Calculated properties

Formula  Symmetry  Case  Method  Remark  Result  experiment
TiZrPb2O6  I4mm, tetragonal  +1.5% isotropic strain within the (001) plane  PET-OMat-S (machine-learned potential)  -  E_strained − E_unstrained 2.742 meV per atom; avg. in-plane stress (+ = tension) 2.302 GPa  -
AlGaNP  Pmm2, orthorhombic  -1% isotropic strain within the (010) plane  DFT-LDA  doubtful  density of states within about 0.2 eV of the Fermi energy 0.044 states/eV per atom  -
TeGeO4  Cmmm, orthorhombic  -  GGA-PBE  doubtful: it includes the strain energy of another functional's geometry  ΔH_f -1.08 eV per atom  -
NiCo2Ir  P4/mmm, tetragonal  under an applied pressure of 16 GPa  GGA-PBEsol  -  magnetization M 0.96 μB/atom  -
VHfSe4  Pc, monoclinic  -  GGA-PBE  -  magnetization M 0.17 μB/atom  -
CoPt  Pm-3m  on the lattice of CoTi  SCAN  -  density of states within about 0.2 eV of the Fermi energy 2.199 states/eV per atom; mean carrier speed at the Fermi energy 1.800 10⁵ m/s; DOS spin polarization near E_F -93.15 %; largest single-site spin moment (m_max) 2.161 μ_B  unstrained CoPt (CuAuI type, P4/mmm): ordered moment = 1.6 μB (for Co, atomically ordered)
GaYO3  R32, rhombohedral  -  B3LYP  -  theoretical minimum direct band gap 5.178 eV  -
Al2InPAs2  Imm2, orthorhombic  +2.4% biaxial strain in (010), no Poisson relaxation  GGA-PBE  -  E_strained − E_unstrained 13.00 meV per atom; avg. in-plane stress (+ = tension) 3.401 GPa  -
Al4P3As  I-42m, tetragonal  +1% isotropic strain within the (001) plane  rSCAN  doubtful  conduction-band effective mass 0.31 mₑ  -
SnZrSe4  P-3m1, trigonal  lattice fixed to that of ZrSnS4  r2SCAN+D3(BJ)  -  theoretical VBM–CBM gap 0.16 eV  -
Ge3Zn5O8  Pm, monoclinic  -  GGA-PBEsol  -  theoretical VBM–CBM gap 1.46 eV  -
GaAuScLu  F-43m, cubic  -  GGA-PBEsol  -  atomic volume 19.9 Å³/atom  -
AlB4N3Sb2  Cm, monoclinic  -  GGA-PBEsol  -  volumetric mass density 4.430 g/cm^3; mean NN distance 1.775 Å; lattice parameter a 12.76 Å; length of lattice vector b 2.661 Å; lattice parameter c 9.291 Å; interaxial angle β in the conventional cell 122.3 °  -
MoWSe3Te  P3m1, trigonal  -  r2SCAN+rVV10  -  ΔH_f -0.54 eV per atom  -
HfMo2N3  C2/m  C2/m order with 50% unlike pairs  SCAN  doubtful: it includes the strain energy of another functional's geometry  total energy minus that of the C2/m configuration in which 33% of pairs are unlike -41.00 meV per atom  -
SrNa2GeS4  I-42m, tetragonal  +1.5% [001] uniaxial strain  BLYP+D3  -  theoretical VBM–CBM gap 2.55 eV  unstrained SrNa2GeS4 (R3c): band gap = 3.8 eV (powder, optical absorption edge)
Cu4SiP10  R3m, rhombohedral  -  GGA-PBEsol  -  volumetric mass density 4.025 g/cm^3; mean NN distance 2.216 Å; lattice parameter a 6.990 Å; lattice parameter c 17.32 Å; mean distance between the silicon site and the 6 closest atoms 2.523 Å  -
TaYO4  P-4m2, tetragonal  -  PBE0@PBE  -  theoretical minimum direct band gap 5.489 eV  TaYO4 (C2/c): band gap = 5.0 eV (transmittance)
Ni6Co3SrAs5  P6_3/mmc, hexagonal  -  GGA-PBE  -  lattice parameter a 6.794 Å; lattice parameter c 10.91 Å  -
Ga4Sb2AsP  P-42m, tetragonal  -  r²SCAN  -  theoretical minimum direct band gap 0.159 eV  -
SnSe2  -  sheet  GGA-PBE  -  min. optical phonon freq. at Γ (imag. as negative) 105.4 cm^-1  -
tetragonal WO3  P4/nmm, tetragonal  -3% biaxial strain in (001), no Poisson relaxation  DFT-LDA  doubtful  harmonic average of the effective mass of holes over crystal directions 1.572 mₑ  -
Al2GaN3  I-4m2, tetragonal  -  PBEsol+D3(BJ)  without LO-TO splitting  highest phonon wavenumber at q = 0 (without LO–TO splitting) 780 cm^-1  -
TiSiO4  C2, monoclinic  -1% isotropic strain within the (001) plane  GGA-PBEsol  doubtful  harmonic average of the effective mass of holes over crystal directions 1.932 mₑ  -